{"formula": "Ga2 Mg1 Sr1 Zn1", "sg": "I-4m2, #119", "xc": "DFT (PBEsol)", "atomic volume [Å³ per atom]": 21.4}
{"formula": "HfMoGe4", "sg": "C2/m", "case": "on the lattice of NbMoGe4", "xc": "r2SCAN meta-GGA", "remark": "without LO-TO splitting", "top zone-centre optical mode [cm-1]": 242}
{"formula": "Ag2 Ba1 Sn2", "sg": "Fmmm, #69", "xc": "HSE06 hybrid DFT", "calculated VBM–CBM gap [eV]": 0.00}
{"formula": "Cd2SiO4", "sg": "P-3m1", "xc": "DD-r2SCANH", "calculated lowest direct bandgap [eV]": 4.355}
{"formula": "SnSi2", "sg": "I41/amd", "xc": "PET-MAD-S 1.6 (machine-learned potential)", "E_form [eV per atom]": 0.14}
{"formula": "Cd2ZnSe3", "sg": "I-4m2", "xc": "vdW-DF3-opt1", "atomic volume [Å³ per atom]": 26.0}
{"formula": "germania", "sg": "Cc, #9", "xc": "DFT (PBEsol)", "atomic volume [Å³ per atom]": 16.3, "experiment": "GeO2 (P42/mnm): volume 9.26 Å³/atom (diffraction)"}
{"formula": "Bi1 Te2", "sg": "C2/m, #12", "xc": "DFT-LDA", "atomic volume [Å³ per atom]": 32.4}
{"formula": "SnZnTe2", "sg": "R3m", "xc": "rev-vdW-DF2", "E_form [eV per atom]": -0.25}
{"formula": "Ag4 Ni1 Rh1", "sg": "Pmmm, #47", "case": "fixed RhPdAg4 cell", "xc": "N12", "remark": "doubtful", "spin polarization near EF [%]": -20.99}
{"formula": "PbMgC2O6", "sg": "R-3", "xc": "DFT (PBEsol)", "C33 [GPa]": 88.75, "C44 [GPa]": 31.76, "Hill-averaged Poisson ratio": 0.318, "longitudinal sound speed in the polycrystalline material [km/s]": 5.213, "polycrystalline shear wave velocity [km/s]": 2.696, "Debye temperature from elastic wave velocities [K]": 396.9}
{"formula": "Ba2 Ca1 Ru1 S6", "sg": "I4/m, #87", "xc": "r2SCAN meta-GGA", "atomic volume [Å³ per atom]": 24.0}
{"formula": "ordered Rb0.5Li0.5Br", "sg": "Immm, #71", "case": "uniaxial strain ∥ [100]: -0.75%", "xc": "DD-r2SCANH", "calculated lowest direct bandgap [eV]": 7.319}
{"formula": "Ag2 Au1 Cl6 Rb3", "sg": "C2/m, #12", "xc": "RS-DDH", "calculated lowest direct bandgap [eV]": 7.225}
{"formula": "Br1 Ga1 I1", "sg": "C2/m, #12", "xc": "rVV10", "atomic volume [Å³ per atom]": 36.9}
{"formula": "C2 Cd1 N4 Sr1", "sg": "R-3m, #166", "case": "2/2 superlattice", "xc": "DFT (PBEsol)", "atomic volume [Å³ per atom]": 14.9}
{"formula": "Hf3 N1 Ta1", "sg": "Pm-3m, #221", "xc": "SOGGA", "electronic density of states near the Fermi level (within about 0.2 eV) [states/eV per atom]": 0.557}
{"formula": "BaScSn", "sg": "P4/nmm", "xc": "DFT (PBEsol)", "product of resistivity and electron mean free path in the ab plane [10⁻¹⁶ Ω m²]": 20.81, "ρλ along the c-axis [10⁻¹⁶ Ω m²]": 20.35, "Hill-averaged Poisson ratio": 0.309, "longitudinal sound speed in the polycrystalline material [km/s]": 3.329, "polycrystalline shear wave velocity [km/s]": 1.749, "Debye temperature from elastic wave velocities [K]": 182.0}
{"formula": "Cu2HgZrSe2Te2", "sg": "Fmm2", "xc": "MS0", "calculated VBM–CBM gap [eV]": 0.34}
{"formula": "defect chalcopyrite CdAl2Te4", "sg": "I-4, #82", "xc": "PET-OMAD-S (machine-learned potential)", "Voigt–Reuss–Hill shear modulus [GPa]": 17.85, "Young's modulus E in the Hill approximation [GPa]": 44.42, "C11 [GPa]": 42.42, "C12 [GPa]": 17.60, "C13 [GPa]": 23.81, "C33 [GPa]": 47.60}
{"formula": "Au1 Ni2 Y3", "sg": "P4/mmm, #123", "xc": "DFT (PBEsol)", "lowest Γ-point phonon frequency excluding acoustic modes (imaginary reported as negative) [cm-1]": 51.65}
{"formula": "Fe2 Gd2 Mn1", "sg": "Immm, #71", "case": "at 2.5 GPa", "xc": "DFT (PBEsol)", "lowest Γ-point phonon frequency excluding acoustic modes (imaginary reported as negative) [cm-1]": 105.6}
{"formula": "Cs3 Mo1 Na1 O8 W1", "sg": "P3m1, #156", "case": "under biaxial strain of -0.5% in the (0001) plane", "xc": "DFT (PBEsol)", "lowest Γ-point phonon frequency excluding acoustic modes (imaginary reported as negative) [cm-1]": 29.89, "mean electronic dielectric constant ε∞": 2.919, "polarization-averaged long-wavelength refractive index": 1.709, "Δn (ne − no)": 0.038}
{"formula": "Br6 K2 La1 Rb1", "sg": "R3, #146", "xc": "r2SCAN meta-GGA", "calculated VBM–CBM gap [eV]": 4.57}
{"formula": "CuAu-type copper gallium selenide", "xc": "HSE06 hybrid DFT", "E_form [eV per atom]": -0.62, "experiment": "CuGaSe2 (I-42d): formation enthalpy -316.6 kJ/mol"}
{"formula": "Cu2 Si1 Te3", "sg": "Cm, #8", "xc": "HSE06 hybrid DFT", "atomic volume [Å³ per atom]": 26.3}
{"formula": "PdSnF6", "sg": "R-3", "xc": "PET-MAD-S 1.6 (machine-learned potential)", "E_form [eV per atom]": -2.09}
{"formula": "Al2 S1 Se2", "sg": "I41md, #109", "xc": "r2SCAN meta-GGA", "calculated VBM–CBM gap [eV]": 3.14}
{"formula": "Cd3 Se2 Te2 Zn1", "sg": "R3m, #160", "xc": "optPBE-vdW", "remark": "without LO-TO splitting", "top zone-centre optical mode [cm-1]": 182}
{"formula": "Ga4 Ge1 S2 Si1", "sg": "I-4, #82", "xc": "DFT (PBEsol)", "Voigt–Reuss–Hill shear modulus [GPa]": 35.86, "Young's modulus E in the Hill approximation [GPa]": 90.75, "maximum phonon frequency at Γ (simulation cell) [cm-1]": 386.9, "Ga2GeS–Ga2SiS mixing energy (I-42d endmembers as reference) [meV/atom]": 0.365, "Hill-averaged Poisson ratio": 0.265, "longitudinal sound speed in the polycrystalline material [km/s]": 5.133}
{"formula": "ordered In0.875Al0.125As", "sg": "F-43m, #216", "xc": "DFT (PBEsol)", "E_form [eV per atom]": -0.22}
{"formula": "Cr1 K2 O2", "sg": "P-3m1, #164", "xc": "BLYP", "remark": "without LO-TO splitting", "top zone-centre optical mode [cm-1]": 482}